formula & space group & system & method & remark & result & expt. \\
\hline
Cu₃AsSe₄ & P4̄3m, no. 215 & P = 0.5 GPa & r²SCAN & without LO-TO splitting & top zone-centre optical mode 216 1/cm & - \\
MgSn₄Se₅ & R3̄m, no. 166 & +1% equibiaxial strain in (0001) & HSE & - & volume per atom 26 Å3/atom & - \\
TiCo₅S₆ & P3̄1m, no. 162 & - & HSE & - & D(E) averaged from about 0.4 eV below to about 0.4 eV above EF 0.525 states/eV per atom; largest normal-mode wavenumber at the simulation cell's Brillouin-zone center 403.3 1/cm & - \\
Ba2MgSeO6 & Fm-3m & - & GAM & doubtful & mh* (harmonic average over directions) 1.419 m_0 & - \\
LaInTe₂ & R3m, no. 160 & +2% [112̄0] uniaxial strain & LDA & - & volume per atom 35 Å3/atom & - \\
wurtzite SiGe & P63mc & at 4 GPa & PET-MAD-S 1.6 (machine-learned potential) & without LO-TO splitting & top zone-centre optical mode 436 1/cm & Si0.5Ge0.5 (diamond-type random alloy, Fd-3m): highest zone-centre phonon = 490 cm⁻¹ (film, 300 K, Raman scattering) \\
β-cristobalite SiO₂ & I4̄2d, no. 122 & +3% equibiaxial strain in (100) & Tersoff (force field) & - & volume per atom 16 Å3/atom & unstrained SiO2 (P3121): volume = 12.58 Å³/atom (diffraction) \\
W2PbP & Cmm2 & - & PET-OMAD-S (machine-learned potential) & - & largest normal-mode wavenumber at the simulation cell's Brillouin-zone center 347.4 1/cm & - \\